L10 MnPd | DFT-PBE | atomic volume 14.8 Å³/atom; vs experiment: volume = 14.84 Å³/atom (diffraction)
InGa₃Al₂P₆ (R3), -1% uniaxial strain along [1-100] | DFT-PBEsol | average lateral strain 0.239 %
ordered Rb₀.₅Li₁.₅O (P3̄m1) | r²SCAN+D3(BJ) (remark: doubtful: it includes the strain energy of another functional's geometry) | formation enthalpy -1.48 eV per atom
GeSi₂N₄ (Pm), +1% uniaxial strain along [100] | DFT-PBE | longest N–X distance (X = first-shell neighbor) 1.866 Å | average lateral strain -0.271 %